First-principles data

PBE gives CdZnS2 [P3m1, trigonal] a volume of 23 Å³/atom.
PBEsol predicts that In2Au2O3S3 [C2, monoclinic] (-1% (100) biaxial strain) has an elastic strain energy of 0.941 meV atom⁻¹ and a mean in-plane stress σ∥ (positive = tensile) of -0.747 GPa.
HSE06@PBE gives Mo2SeTe3 [P3m1] (-0.75% biaxial strain in the (0001) plane) a theoretical lowest direct band-gap energy E_dir of 1.522 eV.
PBE predicts that KScTi2O6 [I-42m, tetragonal] has a theoretical Eg of 2.1 eV.
revPBE gives hexagonal ZnTe [P63mc, hexagonal] a theoretical Eg of 1.5 eV. In experiments on ZnTe (P63mc), the band gap is 2.3 eV (nanostructure, micro-photoluminescence of single nanowires at room temperature).
PBE+D3(BJ) gives TaWS2Se2 [P3m1, trigonal] a volume of 19 Å³/atom.
PBEsol gives TiZrSi2O8 [I-4m2, tetragonal] (cell parameters taken from HfZrSi2O8) a ⟨dNN⟩ of 1.724 Å and a mean bond length between the Ti site and its 8 nearest neighbours of 2.150 Å.
SevenNet-l3i5 (machine-learned potential) predicts that NiCu2 [Fm-3m, cubic] has a formation enthalpy of 0.4 eV/atom.